Computed values

According to DFT-HSE06, matlockite-type BaIF has a cell volume per atom of 29.8 Å³ per atom. Experiment gives it a volume of 28.74 Å³/atom (diffraction). At the r2SCAN+rVV10 level, TeS2 (P-3m1) shows a cell volume per atom of 24.5 Å³ per atom. At the DFT-PBE level, NaVReO6 (F-43m, #216) shows a cell volume per atom of 11.9 Å³ per atom. At the DFT-r2SCAN level, beta-GaO(OH) (Pmn21) shows a cell volume per atom of 7.9 Å³ per atom. Experimentally, GaO(OH) (Pnma) has a volume of 8.19 Å³/atom (diffraction). According to DFT-r2SCAN, Mg3CrN4 (Pmn21) has a cell volume per atom of 12.0 Å³ per atom. According to r2SCAN+U, MnTcO3 (P-1, #2) has a cell volume per atom of 11.2 Å³ per atom. According to r2SCAN+rVV10, CaMgTe2 (P4/nmm, #129) has a cell volume per atom of 29.1 Å³ per atom. According to r2SCAN+rVV10, IrTe2I (Pca2_1, #29) has a cell volume per atom of 27.5 Å³ per atom. At the r2SCAN+rVV10 level, TlCdF3 (Pnma) shows a cell volume per atom of 16.0 Å³ per atom. According to DFT-r2SCAN, NbReO6 (C2/m, #12) (no spin) has a cell volume per atom of 16.3 Å³ per atom. According to DFT-PBE, KFeCl3 (Pnma, #62) has a cell volume per atom of 24.7 Å³ per atom. Experimentally, it has a volume of 23.71 Å³/atom (diffraction). At the DFT-r2SCAN level, K3Pb13 (Fm-3) shows a cell volume per atom of 38.7 Å³ per atom. At the r2SCAN+D4 level, IrTeBr (P6_3mc, #186) shows a cell volume per atom of 25.7 Å³ per atom. According to DFT-r2SCAN, Ba2CoTeO6 (I4/mmm, #139) has a cell volume per atom of 13.5 Å³ per atom. At the r2SCAN+rVV10 level, RbTl3PbS3 (P2_1/m, #11) shows a cell volume per atom of 30.5 Å³ per atom. At the optB86b-vdW level, NaCuSe (P4/nmm) shows a cell volume per atom of 18.8 Å³ per atom. Measurements on it find a volume of 19.11 Å³/atom (diffraction). At the r2SCAN+rVV10 level, Li2V3F8 (F222) shows a cell volume per atom of 11.7 Å³ per atom. According to r2SCAN+rVV10, LiSi (I41/a) has a cell volume per atom of 15.5 Å³ per atom. When it is measured, the volume is 15.70 Å³/atom (293 K, diffraction). At the rev-vdW-DF2 level, LuSCl (Pmmn) shows a cell volume per atom of 25.3 Å³ per atom. According to DFT-r2SCAN, Ba5MoSi2O12 (C2, #5) has a cell volume per atom of 18.1 Å³ per atom. At the DFT-r2SCAN level, AuPb2 (Pnma, #62) shows a cell volume per atom of 28.6 Å³ per atom. In experiments on AuPb2 (I4/mcm), the volume is 25.13 Å³/atom (diffraction). According to r2SCAN+rVV10, MnPS3 (C2/m, #12) has a cell volume per atom of 20.4 Å³ per atom. According to DFT-r2SCAN, Lu3TlN (Pm-3m, #221) has a cell volume per atom of 20.2 Å³ per atom. According to DFT-HSE06, MgHfO3 (R3c, #161) has a cell volume per atom of 11.4 Å³ per atom. At the DFT-PBE level, LiGaO2 (Pna2_1, #33) shows a cell volume per atom of 11.2 Å³ per atom. As measured, LiGaO2 (Pna21) has a volume of 10.75 Å³/atom (diffraction). According to HSEsol, K2CaMgP2 (Ibam) has a cell volume per atom of 27.4 Å³ per atom. At the r2SCAN+U level, KVCl3 (P-1, #2) shows a cell volume per atom of 25.4 Å³ per atom. At the DFT-r2SCAN level, GdNiSi2 (Cmcm) shows a cell volume per atom of 16.4 Å³ per atom. According to r2SCAN+U, V3Mo2O6 (C2/m, #12) has a cell volume per atom of 11.1 Å³ per atom. At the DFT-r2SCAN level, NaCu2InI6 (Cm, #8) shows a cell volume per atom of 33.8 Å³ per atom. According to DFT-HSE06, K3P11 (Pbcn) has a cell volume per atom of 28.6 Å³ per atom. Experimentally, it has a volume of 26.83 Å³/atom (diffraction). According to r2SCAN+U, NiFe5O8 (P2/m, #10) has a cell volume per atom of 10.8 Å³ per atom.